Calculations on a (101) slab of L10 FePt in P4/mmm, no. 123 (8.7 Å thin film) with PBE yield a total magnetic moment per atom of 1.7 μ_B/atom. Calculations on the (100) surface of CrFeAs in P4/nmm (3.6 Å film) with PBEsol yield a total magnetic moment per atom of 1.0 μ_B/atom. Calculations on a (0001) slab of ReFe3 in P6_3/mmc, no. 194 (4.0 Å thin film) with PBEsol yield a total magnetic moment per atom of 0.6 μ_B/atom. With PBE, we obtain for CoNi2Al3 in Cmmm, no. 65 a total magnetic moment per atom of 0.0 μ_B/atom. Calculations on a (11-20) slab of ordered MnS0.5Te0.5 in R3m, no. 160 (6.3 Å thin film) with PBE yield a total magnetic moment per atom of 2.3 μ_B/atom. Calculations on a (111) slab of gamma′-Co3Al (8.1 Å thin film) with PBEsol yield a total magnetic moment per atom of 1.1 μ_B/atom. With PBE, we obtain for a (110) slab of MnFeNi in I4mm, no. 107 (6.9 Å thin film) (remark: not the ground state) a total magnetic moment per atom of 1.6 μ_B/atom. Experimentally, VMn2Al (Fm-3m) has a saturation moment per atom of 0.485 μB (L21, 5 K). With LDA, we obtain for Heusler VMn2Al in Fm-3m, no. 225 (remark: doubtful) a total magnetic moment per atom of 0.5 μ_B/atom. Calculations on a (100) slab of rutile-type CrO2 (11.1 Å thin film) with PBE yield a total magnetic moment per atom of 0.7 μ_B/atom. With PBE, we obtain for a (001) film of MnSe (slab thickness of about 8 Å) (remark: not the ground state) a total magnetic moment per atom of 2.4 μ_B/atom. Calculations on a (0001) film of Ag (about 14 Å thick, with Ni for the outermost Ag) with LDA (remark: doubtful) yield a total magnetic moment per atom of 0.2 μ_B/atom. With r2SCAN, we obtain for VTaS4 in Cmmm, no. 65 a total magnetic moment per atom of 0.3 μ_B/atom. Calculations on Sr3CdFe2O6 in C2/m, no. 12 with PBE yield a total magnetic moment per atom of 0.5 μ_B/atom. Calculations on WV2MoO10 in P-4, no. 81 with HSE06 yield a total magnetic moment per atom of 0.1 μ_B/atom. Calculations on a (11-20) slab of FePd in R-3m, no. 166 (8.0 Å thin film) with LDA yield a total magnetic moment per atom of 1.6 μ_B/atom. With PBE, we obtain for a (111) film of Cu (roughly 8 Å in thickness, outermost Cu sites occupied by Fe) a total magnetic moment per atom of 1.3 μ_B/atom. With PBEsol, we obtain for Co3NiH4 in Pm-3m, no. 221 a total magnetic moment per atom of 0.4 μ_B/atom. Calculations on the (110) surface of FeCo2Ni in P4/mmm (5.2 Å film) with PBEsol yield a total magnetic moment per atom of 1.7 μ_B/atom. With PBE, we obtain for a (110) slab of L10 NiAu (10.4 Å thin film) a total magnetic moment per atom of 0.2 μ_B/atom. Calculations on a (010) slab of ordered FeGe0.5Si0.5 in Pmn2_1, no. 31 (16.5 Å thin film) with PBEsol yield a total magnetic moment per atom of 0.8 μ_B/atom. Experimentally, CrCl3 (rhombohedral low-temperature phase, R-3) has a saturation moment per atom of 0.75 μB (in a saturating field, 2 K, magnetization). Calculations on CrCl3 in C2/m, no. 12 with rSCAN yield a total magnetic moment per atom of 0.8 μ_B/atom. With PBEsol, we obtain for a (100) slab of LiFeF4 in Cmmm, no. 65 (9.7 Å thin film) (remark: not the ground state) a total magnetic moment per atom of 0.8 μ_B/atom. With r2SCAN, we obtain for Mn3Fe2RuAs3 in Amm2, no. 38 a total magnetic moment per atom of 1.5 μ_B/atom. With PBE, we obtain for a (11-20) slab of TaCo2Cu in P3m1, no. 156 (8.0 Å thin film) a total magnetic moment per atom of 0.6 μ_B/atom. Calculations on a (100) slab of RbZrFeAs2 in I-4m2, no. 119 (4.2 Å thin film) with PBEsol yield a total magnetic moment per atom of 0.6 μ_B/atom. With PBEsol, we obtain for the (110) surface of half-Heusler NiMnSb in F-43m (8.3 Å film) a total magnetic moment per atom of 1.3 μ_B/atom. Calculations on the (110) surface of MnNiAlSi in F-43m (4.0 Å film) with PBE yield a total magnetic moment per atom of 0.8 μ_B/atom. With MS2, we obtain for a (001) film of Fe (roughly 13 Å in thickness, outermost Fe sites occupied by Ta) a total magnetic moment per atom of 1.7 μ_B/atom. Calculations on a (11-20) slab of PdNi in R-3m, no. 166 (9.3 Å thin film) with PBE yield a total magnetic moment per atom of 0.5 μ_B/atom. Calculations on a (110) slab of ScTaRuFe in P4mm, no. 99 (8.7 Å thin film) with RPBE yield a total magnetic moment per atom of 0.1 μ_B/atom. With PBEsol, we obtain for a (111) film of Zr (roughly 10 Å in thickness, outermost Zr sites occupied by Ti) a total magnetic moment per atom of 0.5 μ_B/atom. Calculations on the (11-20) surface of O3-type NaCrS2 in R-3m (3.5 Å film) with r2SCAN+rVV10 yield a total magnetic moment per atom of 0.8 μ_B/atom.